Calculated properties

α-germanium selenide (Pnma), 2D form, 1-layer slab; PBE0@PBE; electron affinity 2.85 eV; vs observed: GeSe (Pnma): electron affinity 4.27 eV (ionisation energy less the band gap)
ordered Ga0.5Al0.5N (P3m1); GGA-PBEsol; volume 10.9 Å³/atom
zirconia, film with its surfaces parallel to the (100) planes, thickness ≈ 9 Å, Hf substituted for the outermost Zr; GGA-PBEsol; mean distance to the nearest neighbour 2.046 Å; height between the outermost atoms 7.287 Å; distance from a replaced site to the nearest atom of the rest of the film 1.995 Å
cubic strontium titanate (Pm-3m), substitutional Ta on the Ti site (TaTi), 1 out of 8; GGA-PBEsol; calculated widest gap near the Fermi level 2.021 eV; calculated gap between filled and empty levels 0.000 eV; vs observed: undoped SrTiO3 (perovskite, Pm-3m): band gap 3.27 eV
ordered W0.5Mo0.5 (Cmmm); GGA-PBE; volume 16.0 Å³/atom
NaAlSi (P4/nmm); r²SCAN; lattice constant a 4.109 Å; lattice constant c 7.314 Å; vs observed: a = 4.119, c = 7.362 Å (polycrystal)
Sc2Ge2Se3S2 (P-3m1); SCAN; mean electron mass 0.34 m_e
ordered MoSe1.5Te0.5 (Pmc21), 2D form, 2L; PBE+D3(BJ) (remark: doubtful); electron affinity 3.60 eV
Ga4TeSe3 (Cm); PBE+D3(BJ); hole mass (harmonic mean over directions) 0.182 m_e
Co (Fm-3m); MEAM (force field); volume 11.1 Å³/atom; vs observed: volume 11.13 Å³/atom (291 K, diffraction)
zirconium germanate(001) surface (I41/a), 10.7-Å-thick slab; GGA-PBE; calculated band gap 3.62 eV
ordered In0.75Ga0.25S (Cm), 2D form, 2L; PBE+D3(BJ); calculated smallest direct gap 1.484 eV
Cu1 Sc1 Se2(110) surface (I-42d), 4.0-Å-thick slab; GGA-PBEsol; calculated band gap 1.76 eV
zinc-blende InP (F-43m), (110) surface, 8.3 Å film; GGA-PBEsol; calculated band gap 1.28 eV; vs observed: bulk InP (sphalerite, F-43m): band gap 1.35 eV (at Γ)
CuNi3Sn2, (001) film, about 13 Å thick ({001} on the underlying tetragonal axes), with In for the outermost Sn; LDA; work function 4.42 eV
N5 Nb4 (I4/m); GGA-PBE; density of states within about 0.2 eV of the Fermi level 0.214 states/eV per atom
As2 Cs4 P1 Sb3 (Cm); GGA-PBE; mean distance from P to its nearest neighbour 2.277 Å; mean distance from As to its nearest neighbour 2.281 Å
W3GeSi5 (C2), (001) surface, 19.9 Å film; GGA-PBEsol; mean distance to the nearest neighbour 2.521 Å; distance between the film's outermost nuclei 17.93 Å; shortest distance between two atoms 2.426 Å
TaMnRuAl (F-43m), Cu substituting for Mn, 25% Cu; GGA-PBEsol (remark: doubtful); density of states within about 0.4 eV of the Fermi level 0.557 states/eV per atom
iron monoboride(001) surface (Pnma), 5.9-Å-thick slab; GGA-PBEsol; surface energy 3.28 J/m2
SnGeSeTe (Cm), (010) surface, 8.4 Å film; GGA-PBEsol; electron affinity 4.05 eV
B1 Na3 P2 (P21/c); vdW-DF-cx; energy of formation -0.33 eV/atom
Bi1 Ta1 Te4(100) surface (Pmn21), 3.9-Å-thick slab; GGA-PBEsol; ionization energy 5.52 eV
Ge2 Si4 W3(001) surface (C2/m), 9.0-Å-thick slab; rSCAN; density of states within about 0.2 eV of the Fermi level 0.462 states/eV per atom
ordered SnS0.5Te0.5(010) surface (Cm), 8.5-Å-thick slab; optB88-vdW; ionization energy 4.75 eV
germanium monoxide (P4/nmm), 2D form, 5L; rev-vdW-DF2; electron affinity 3.85 eV
Pd1 Si2 Ti1 (Pmn21), neutral vacancy on the Ti sublattice (VTi), 32-atom simulation cell, with respect to the elemental phases; GGA-PBE (remark: doubtful: it includes the strain energy of another functional's geometry); defect formation energy 1.46 eV
Ni3 Pd1 (Pmmn); GGA-PBEsol; lattice constant a 4.143 Å; lattice constant b 5.057 Å; lattice constant c 4.406 Å; density 10.16 g/cm³; mean distance to the nearest neighbour 2.471 Å; shortest distance between two atoms 2.452 Å
P2 Pt1 Se6 Sn1 (C2); rev-vdW-DF2; volume 26.2 Å³/atom
Bi1 S4 Sb1 Sn1, neutral antisite Bi on the Sb sublattice (BiSb) in a sheet, 28-atom supercell; GGA-PBEsol (remark: doubtful); electron affinity 5.25 eV
Nb2WCN2 (P3m1), (11-20) surface, 7.4 Å film; r²SCAN; density of states within about 0.2 eV of the Fermi level 0.499 states/eV per atom
GeBiSbTe2Se2, sheet; HSE06@PBE; calculated band gap 1.25 eV